DFT results

TASK run on Li2BiSbTe4 (P2/m) finished: directionally averaged hole effective mass (harmonic mean) = 0.775 m₀
r2SCAN run on Ca3Hf3Sb2P4 (P-1) finished: lowest zone-center optical phonon frequency (negative if imaginary) = 75.86 1/cm
HSE06 run on AlGa2P2Sb (Cm, monoclinic) finished: calculated min. direct gap = 1.503 eV
LDA run on RhAsTe (P2_13, cubic) finished: atomic volume = 19.1 Å3/atom
HSE06 run on RhIn2 (P4/mmm, tetragonal) finished: lowest zone-center optical phonon frequency (negative if imaginary) = 81.87 1/cm
BEEF-vdW run on Au3Zn (P4/mmm, tetragonal) finished: density of states within about 0.2 eV of the Fermi energy = 0.287 states/eV per atom, mean Fermi velocity ⟨vF⟩ = 11.23 10⁵ m/s
PBEsol run on WPd2 (Immm, orthorhombic) finished: Poisson's ratio νH in the Hill approximation = 0.304, longitudinal sound velocity vl (polycrystalline) = 5.374 km s⁻¹, aggregate shear-wave velocity VS = 2.852 km s⁻¹, Debye temperature from elastic constants = 388.2 K
LDA run on TiMoSi (Ima2) finished: atomic volume = 14.3 Å3/atom
r2SCAN run on LiRhSSe (R3m, rhombohedral) finished: electron effective mass = 0.35 m₀
rVV10 run on Re3Se4Te2 (P-3m1, trigonal) (remark: without LO-TO splitting) finished: highest phonon wavenumber at q = 0 (without LO–TO splitting) = 207 1/cm
PET-OMat-S (machine-learned potential) run on HfNbAsP (P63mc) finished: incompressibility = 147 GPa
HSE06 run on BaV2P2 (I4/mmm) finished: lowest zone-center optical phonon frequency (negative if imaginary) = 104.8 1/cm
r2SCAN run on ZnGaPO (Pca21) finished: directionally averaged hole effective mass (harmonic mean) = 1.223 m₀
r2SCAN run on CaSnF6 (P312), at 8 GPa finished: atomic volume = 12.9 Å3/atom
HSE06 run on Ga3AlSbAs3 (P3m1, trigonal) (remark: without LO-TO splitting) finished: highest phonon wavenumber at q = 0 (without LO–TO splitting) = 364 1/cm
PBEsol run on Zn2SbBr (P-4m2) finished: electron effective mass = 0.12 m₀
HSE06 run on CsCl-type CsI (Pm-3m) finished: calculated min. direct gap = 4.782 eV; vs observed: band gap = 6.14 eV (at 9 K, by three-photon spectroscopy, on a single crystal)
DD-RSH-CAM run on chalcopyrite ZnSiN2, +2.4% biaxial strain parallel to (001), zero out-of-plane strain finished: calculated min. direct gap = 5.141 eV
PET-OMAD-S (machine-learned potential) run on YCuAu2 (P4/mmm) finished: formation energy per atom = -0.37 eV/atom
PBEsol on HSE06 bands + spin-orbit coupling run on BaCaSn (P4/nmm, tetragonal) finished: isotropic average of the electron mobility at T = 300 K = 215.5 cm2/V·s, basal-plane component of the electron mobility tensor at 300 K = 273.9 cm2/V·s, electron mobility μe in the c direction at 300 K = 98.91 cm2/V·s
r²SCAN+D3(BJ) run on CsYHgBr6 (P312, trigonal), at 3 GPa finished: atomic volume = 33.8 Å3/atom
SCAN run on In3GaN2SbP (Cm) (remark: doubtful: it includes the strain energy of another functional's geometry) finished: formation energy per atom = 0.02 eV/atom
r²SCAN+D4 run on BiSb3In4O12 (Pm) (remark: doubtful: it includes the strain energy of another functional's geometry) finished: mixing energy relative to BiInO3 and SbInO3 in the Pnma structure = 3.628 meV atom⁻¹
BEEF-vdW run on Ag2ZnSiS2TeSe (Cm) finished: G_VRH = 15.19 GPa, aggregate Young's modulus Y (VRH) = 40.83 GPa, largest normal-mode wavenumber at the simulation cell's Brillouin-zone center = 432.4 1/cm, Poisson's ratio νH in the Hill approximation = 0.344, longitudinal sound velocity vl (polycrystalline) = 3.642 km s⁻¹, aggregate shear-wave velocity VS = 1.775 km s⁻¹
HSE06+D3(BJ) run on In3GaSe2S2 (R3m, rhombohedral), uniaxial strain ∥ [11-20]: -1.5% finished: atomic volume = 25.3 Å3/atom
MGGAC run on orthorhombic RuB2, (010) biaxial strain, ε = +0.5% finished: density of states within about 0.2 eV of the Fermi energy = 0.182 states/eV per atom
PBEsol run on Sc2TaNbO8 (P-1, triclinic) finished: aggregate shear-wave velocity VS = 4.129 km s⁻¹, Debye temperature from elastic constants = 602.8 K
PET-MAD-S 1.6 (machine-learned potential) run on TaNb4W (C2/m, monoclinic) finished: aggregate shear-wave velocity VS = 1.605 km s⁻¹, Debye temperature from elastic constants = 206.8 K
r2SCAN run on Rh2Ga2Ge (P-3m1, trigonal) finished: unit-cell parameter a = 4.134 Å, c-axis lattice parameter = 5.236 Å, D_calc = 8.955 g/cm3, average nearest-neighbor distance = 2.514 Å
HSE06 run on Ir2CuAl (Fm-3m, cubic) finished: calculated electronic band gap = 0.00 eV
PET-OMAD-S (machine-learned potential) run on YRhCuSi2 (I-4m2, tetragonal) finished: elastic constant C44 = 75.21 GPa, Poisson's ratio νH in the Hill approximation = 0.312, longitudinal sound velocity vl (polycrystalline) = 5.660 km s⁻¹, aggregate shear-wave velocity VS = 2.961 km s⁻¹, Debye temperature from elastic constants = 393.8 K
HSE06 run on Cd2MnS3 (P6_3mc, hexagonal) (remark: not the ground state) finished: formation energy per atom = -0.91 eV/atom